Calculated properties

Q: What does MACE-MPA-0+D3(BJ) (machine-learned potential) give for AlVO4 (space group Cmmm)?
A: The bulk modulus is 207 GPa.

Task: estimate the PBEsol result for PbZnTe2 (space group R-3m).
Answer: density of states within about 0.2 eV of the Fermi energy 0.207 states/eV per atom and mean carrier speed at the Fermi energy 6.066 10⁵ m/s

Q: What does SevenNet-l3i5+D3(BJ) (machine-learned potential) give for CdZn3O4 (space group Amm2) (+4.5% biaxial strain in the (001) plane)?
A: The average volume per atom is 13.3 A^3/atom.

Task: estimate the r²SCAN result for TiTe (space group Fm-3m) (remark: not the ground state; doubtful).
Answer: mean carrier speed at the Fermi energy 1.799 10⁵ m/s

Task: estimate the r²SCAN result for B1 RbBr.
Answer: average volume per atom 41.5 A^3/atom
When RbBr (Fm-3m) is measured, the volume is 40.65 Å³/atom (diffraction).

Q: What does PET-OMat-S+D3(BJ) (machine-learned potential) give for ordered In0.5Ga0.5P (space group P3m1) ((0001)-plane biaxial strain: +3%)?
A: The strain-induced change in total energy is 18.68 meV per atom and the average in-plane stress (tensile positive) is 4.143 GPa.

Q: What does PBE give for Ruddlesden-Popper Ba2SnO4 (space group I4/mmm)?
A: The volumetric mass density is 6.395 g/cm3, the mean nearest-neighbour distance is 2.256 Å, the a-axis lattice constant is 4.210 Å, the c is 13.40 Å and the mean Sn-site bond distance (CN = 6) is 2.098 Å.
In the lab, it shows a = 4.146, c = 13.29 Å (powder X-ray diffraction). In the lab, Ba2SnO4 (I4/mmm) shows a density of 6.4 g/cm³ (nanostructure, experimental, nanocrystalline powder, hydrostatic in toluene).

Task: estimate the PBEsol result for Ca2CuO2Cl2 (space group I4/mmm) ((001)-plane biaxial strain: -1.2%).
Answer: calculated electronic band gap 0.00 eV
In the lab, unstrained Ca2CuO2Cl2 (I4/mmm) shows a band gap of 2.0 eV (single crystal, 77 K, scanning tunnelling spectroscopy).

Task: estimate the PBEsol+D3(BJ) result for β-Si3N4 (initially P63/m).
Answer: mean electronic dielectric constant ε∞ 4.329
As measured, it has an electronic permittivity of 4.

Q: What does PBEsol give for Ti3Co5 (space group Im-3m)?
A: The net magnetization is 0.29 μ_B/atom.

Q: What does LDA give for MgMnGe2N4 (space group Cm) (remark: not the ground state; doubtful: it includes the strain energy of another functional's geometry)?
A: The heat of formation is -0.26 eV atom⁻¹.

Q: What does r²SCAN give for Cd3Be3SSe5 (space group P3m1) ((0001)-plane biaxial strain: -4.5%, cell clamped out of plane)?
A: The calculated minimum direct band gap is 1.045 eV.

Q: What does PBE+D3(BJ) give for MoReS2Se2 (space group P-6m2)?
A: The heat of formation is -0.56 eV atom⁻¹.

Task: estimate the SevenNet-0 (machine-learned potential) result for ordered Hf0.5Zr0.5N (space group P4/mmm).
Answer: lowest zone-centre optic mode frequency (negative when imaginary) -39.93 cm-1

Task: estimate the PBEsol result for Cu2TiPd (space group P4/mmm).
Answer: heat of formation -0.13 eV atom⁻¹

Task: estimate the PET-OMat-S (machine-learned potential) result for CoNi4Si10 (space group Immm).
Answer: average volume per atom 13.1 A^3/atom

Q: What does PBE+D4 give for a sheet of Sb2S3 (uniaxially strained by -0.8% along a shortest lattice vector)?
A: The CBM depth below vacuum is 4.94 eV.

Q: What does LAK give for GaAlCO (space group P3m1) (uniaxial strain ∥ [0001]: +2.4%)?
A: The density of states within about 0.2 eV of the Fermi energy is 0.051 states/eV per atom.

Task: estimate the PW91 result for ordered Hf0.25Zr0.25Ti0.5N (space group Pmmm) ((010)-plane biaxial strain: -0.8%).
Answer: density of states within about 0.2 eV of the Fermi energy 0.409 states/eV per atom

Task: estimate the PET-OMat-S (machine-learned potential) result for MnZn3SeTe3 (space group Amm2).
Answer: lowest zone-centre optic mode frequency (negative when imaginary) 35.20 cm-1

Task: estimate the vdW-DF-C09 result for SnPbO2 (space group Cmc21) ((001)-plane biaxial strain: +4.5%) (remark: doubtful).
Answer: mh* (harmonic average over directions) 2.295 m_e

Task: estimate the LDA result for Sn8C7Ge (space group P3m1) ((0001)-plane biaxial strain: +1.6%, cell clamped out of plane).
Answer: density of states within about 0.4 eV of the Fermi energy 0.129 states/eV per atom

Task: estimate the MACE-MPA-0 (machine-learned potential) result for Mg4ReGa (space group F-43m).
Answer: elastic stiffness c11 90.35 GPa, elastic stiffness c12 47.03 GPa and elastic stiffness c44 -0.18 GPa

Q: What does PBEsol give for Cs2RhCl3I3 (space group R3m)?
A: The density of states within about 0.2 eV of the Fermi energy is 0.939 states/eV per atom.